Within DFT-LDA, Ge<sub>5</sub>Si<sub>2</sub>C (P3m1) is found to have a unit cell dimension a of 3.755 angstrom, a lattice constant c of 12.36 angstrom, a ρ of 4.746 g/cm³, a mean distance to the closest neighbouring atom of 2.216 angstrom and a shortest interatomic distance of 1.878 angstrom.

Within DFT (PBEsol), MoPt2Si3 (Pmc21) is found to have a unit cell dimension a of 3.481 angstrom, a b of 9.152 angstrom and a lattice constant c of 5.477 angstrom. When MoPt2Si3 (Pmc21) is measured, a = 3.484, b = 9.151, c = 5.482 Å (293 K, diffraction, on the paper's own axes).

Within r²SCAN+D3(BJ), Sb substituting for Te (site 2 of 4) in In3Ga3Se2Te4 (Cm) (1 in 12) is found to have a unit cell dimension a of 17.96 angstrom, a b of 4.110 angstrom, a lattice constant c of 10.59 angstrom, a mean dopant–neighbour distance over the 3 closest atoms of 2.726 angstrom and a change in average atomic volume of -1.329 %.

Within DFT (PBEsol), chalcopyrite magnesium silicon arsenide (I-42d) is found to have a unit cell dimension a of 5.936 angstrom and a lattice constant c of 10.62 angstrom. In experiments on it, a = 5.908, c = 10.6 Å.

N substituting for C in MoWCSi (Pmm2) (doped with 25% nitrogen, biaxially strained by +0.5% in the ordered crystal's own (100) plane) was studied in DFT (PBE), where its unit cell dimension a equals 2.922 angstrom, its b equals 3.075 angstrom, its lattice constant c equals 5.801 angstrom, its mean dopant–neighbour distance over the 6 closest atoms equals 2.235 angstrom and its change in average atomic volume equals -0.393 %.

Within DFT (PBEsol), Cu substituting for Zn (site 1 of 4) in MgZn2O3 (P3m1) (1 in 12) is found to have a unit cell dimension a of 3.256 angstrom, a lattice constant c of 15.47 angstrom, a mean dopant–neighbour distance over the 4 closest atoms of 1.979 angstrom and a change in average atomic volume of -0.195 %.

ordered CdS<sub>0.5</sub>Se<sub>0.5</sub> (R3m) was studied in DFT (PBEsol), where its unit cell dimension a equals 4.212 angstrom and its lattice constant c equals 20.67 angstrom.

Mg substituting for Si (site 3 of 5) in ordered Sn<sub>0.375</sub>Si<sub>0.625</sub> (P3m1) (1 out of 20) was studied in r2SCAN meta-GGA, where its unit cell dimension a equals 4.122 angstrom, its lattice constant c equals 13.91 angstrom, its mean dopant–neighbour distance over the 4 closest atoms equals 2.681 angstrom and its change in average atomic volume equals 1.124 %.